tetragonal BaBrCu$_{2}$P [No. 107], (001)-plane biaxial strain: +1%
functional: PBE
length of lattice vector a: 4.188 Å
unit-cell parameter c: 14.42 Å
density: 4.928 g cm⁻³
mean nearest-neighbor separation: 2.717 Å
minimum distance from P to its nearest neighbors: 2.237 Å
longest P–X distance (X = first-shell neighbor): 2.237 Å

SiGe3C4 [P-43m]
functional: r2SCAN+D3(BJ)
reciprocal of the direction-averaged inverse hole effective mass: 0.432 m₀

ottemannite Sn2S3 [Pnma], +1% biaxial strain in the (010) plane
functional: HSEsol
theoretical E$_{g}$: 1.16 eV
experimental value: unstrained Sn2S3 (Pnma): band gap 1.1 eV (single crystal, 300 K, indirect, XPS and IPES)

anatase (O$_{2}$Ti)
functional: vdW-DF-C09
theoretical min. direct gap: 2.423 eV
experimental value: smallest direct gap 3.98 eV (anatase, experiment quoted from earlier work)

Al3As2Sb [Pm]
functional: MACE-MPA-0+D3(BJ) (machine-learned potential)
bulk modulus B: 77 GPa

orthorhombic indium chromium oxide InCrO$_{3}$ [No. 33], (100)-plane biaxial strain: +2.4%
functional: PW91
remark: doubtful: the result may have an error that comes from the set-up or the analysis
electron band mass: 0.36 m₀

orthorhombic Ge$_{2}$O$_{8}$SiW [No. 35]
functional: LDA
frequency of the lowest Γ-point optical mode (negative values denote imaginary frequencies): 165.4 cm-1

Co4Al3Si [R3], -0.8% biaxial strain in the (0001) plane
functional: SevenNet-l3i5 (machine-learned potential)
ΔE vs. the undeformed cell: 1.495 meV/atom
avg. in-plane stress (+ = tension): -2.527 GPa

hafnium zirconium selenide HfZrSe$_{4}$, 2D sheet, ε$_{xx}$ = +3%, other strain components zero, x ∥ shortest lattice vector
functional: LDA
electron affinity: 5.33 eV

VNbO4 [Cmmm]
functional: revTPSS
net magnetic moment μ: 0.31 μ_B/atom

cubic MnIn$_{4}$ intermetallic [No. 229]
functional: SCAN
mean density of states in a window of roughly ±0.4 eV centred on E$_{F}$: 0.420 states/eV per atom
max. atomic spin moment m$_{s}$: 3.162 Bohr magnetons

trigonal Se [P3221], -0.8% biaxial strain in the (0001) plane
functional: LDA (VWN)
theoretical min. direct gap: 0.329 eV
experimental value: unstrained Se (P3221): smallest direct gap 1.95 eV (at an unstated temperature)

famatinite-type AsCu$_{3}$Se$_{4}$, external pressure of 1.5 GPa
functional: LDA
(V − V$_{0}$)/V$_{0}$: -1.793 %

monoclinic magnesium zinc telluride MgZn$_{7}$Te$_{8}$ [No. 6]
functional: SevenNet-l3i5 (machine-learned potential)
bulk modulus B: 43 GPa

tetragonal scandium nickel oxide ScNiO$_{3}$ [No. 99], constrained to the ScFeO$_{3}$ lattice
functional: PBE+U
theoretical E$_{g}$: 0.00 eV

rhombohedral CdPbSeTe [No. 160], external pressure of 4 GPa
functional: PBE
frequency of the lowest Γ-point optical mode (negative values denote imaginary frequencies): 68.07 cm-1

orthorhombic AsIn$_{8}$PSb$_{6}$ [No. 44], ε_[100] = +0.75%, uniaxial
functional: PBE
ΔE vs. the undeformed cell: 0.304 meV/atom
axial stress under uniaxial loading (tensile positive): 0.365 GPa

tetragonal hafnium nitride Hf$_{2}$N [No. 136], (001)-plane biaxial strain: +2%
functional: PBEsol
theoretical E$_{g}$: 0.00 eV

monoclinic Cu$_{2}$SSe$_{3}$SnZn [No. 8], (001)-plane biaxial strain: +1%
functional: PBE+D3
ΔE vs. the undeformed cell: 0.572 meV/atom
avg. in-plane stress (+ = tension): 0.699 GPa

wurtzite AsGa [No. 186], (10$\bar{1}$0)-plane biaxial strain: -1%
functional: Tersoff (force field)
remark: without LO-TO splitting
highest-frequency Γ mode without LO–TO splitting: 355 cm-1
experimental value: AsGa (P63mc): highest zone-centre phonon 267 cm⁻¹ (nanostructure, Raman scattering at room temperature)

orthorhombic AlAs$_{2}$Ga$_{2}$P [No. 44]
functional: GFN1-xTB (tight binding)
G$_{Hill}$: 32.63 GPa
Hill-averaged Young's modulus: 82.96 GPa

hexagonal CdGeIn$_{2}$O$_{6}$ [No. 187], external pressure of 16 GPa
functional: PBE
mean density of states in a window of roughly ±0.2 eV centred on E$_{F}$: 0.092 states/eV per atom

trigonal LuYAl2O6 [P-3m1, #164]
functional: SevenNet-0 (machine-learned potential)
remark: without LO-TO splitting
highest-frequency Γ mode without LO–TO splitting: 820 cm-1

hexagonal cadmium chromium oxide Cd$_{4}$Cr$_{2}$O$_{7}$ [No. 194]
functional: r2SCAN
net magnetic moment μ: 0.46 μ_B/atom

orthorhombic AsNb$_{3}$P$_{2}$ [No. 44], ε_[100] = +2%, uniaxial
functional: PBE
theoretical E$_{g}$: 0.00 eV

monoclinic potassium lanthanum aluminum telluride K$_{2}$LaAlTe$_{4}$ [No. 12]
functional: MACE-MPA-0+D3(BJ) (machine-learned potential)
cell volume per atom: 33.4 Å^3/atom

GdFeO3-type BaS$_{3}$Zr, -4.5% biaxial strain in (010), no Poisson relaxation
functional: PBE
mean nearest-neighbor separation: 2.600 Å
minimum distance from Ba to its nearest neighbors: 3.038 Å
longest Ba–X distance (X = first-shell neighbor): 3.458 Å

trigonal europium iridium arsenide EuIr$_{2}$As$_{2}$ [No. 154]
functional: PBE+U
theoretical band gap on the k-point mesh, which may exceed the true gap (0 if below 0.1 eV): 0.32 eV

monoclinic lithium cobalt gold oxide Li$_{3}$Co$_{2}$AuO$_{6}$ [No. 12]
functional: PBEsol
remark: doubtful
mean density of states in a window of roughly ±0.4 eV centred on E$_{F}$: 0.501 states/eV per atom

monoclinic Al$_{5}$As$_{3}$P$_{3}$Sb [No. 8]
functional: GFN1-xTB (tight binding)
remark: without LO-TO splitting
highest-frequency Γ mode without LO–TO splitting: 438 cm-1

zinc-blende AlAs [F-43m]
functional: PBEsol
cell volume per atom: 23.0 Å^3/atom
experimental value: volume 22.67 Å³/atom (diffraction)

NiPt [Pm-3m]
functional: AM05
theoretical E$_{g}$: 0.00 eV
experimental value: Pt0.5Ni0.5 (alloy, disordered fcc, Fm-3m): band gap 0 eV (a metal, no gap)